Simulation summary

According to GW (G₀W₀@PBE), GeSi3 (P3m1) (+2% biaxial strain in the (10-10) plane, other dimensions held) has a computed band gap of 0.74 eV. At the DFT (PBEsol) level, KNb4O5F (P4/mmm) (strained +3.6% in shear between [100] and [001]) shows a computed band gap of 0.00 eV. At the HSE06 hybrid DFT level, ScAl3O6 (P-3m1) (-1% biaxial strain parallel to (0001)) shows a computed band gap of 6.03 eV. In experiments on WSeS (P3m1), the optical gap is 1.84 eV (film, 1 layer, photoluminescence band centre). At the HSE06@PBE level, tungsten sulfoselenide (Cm) (-2% biaxial strain parallel to (001)) shows a computed band gap of 1.42 eV. Experimentally, GeTe (R3m) has an optical gap of 0.5 eV. At the HSE06@PBE level, alpha-GeTe (R3m) shows a computed band gap of 0.61 eV. At the DFT-LDA level, Y3In2Al2GaN8 (Cm) shows a computed band gap of 1.20 eV. According to HSE03, AlGa5As6 (Cm) has a computed band gap of 1.03 eV. According to PBE0, ordered Cd0.5Zn0.5S (P-4m2) has a computed band gap of 3.10 eV. At the r2SCAN meta-GGA level, CaZn2P2 (P-3m1) (-2% uniaxial deformation along [0001]) shows a computed band gap of 1.01 eV. As measured, GeBi4Te7 (P-3m1) has a band gap of 0.21 eV (electrical resistivity). According to GLLB-SC, GeBi4Te7 (P-3m1) has a computed band gap of 0.81 eV. At the revPBE level, germanium carbide (P-6m2) shows a computed band gap of 0.00 eV. At the DFT (PBE) level, BaHf2O5 (C2/m) (+2.25% uniaxial deformation along [010]) shows a computed band gap of 3.21 eV.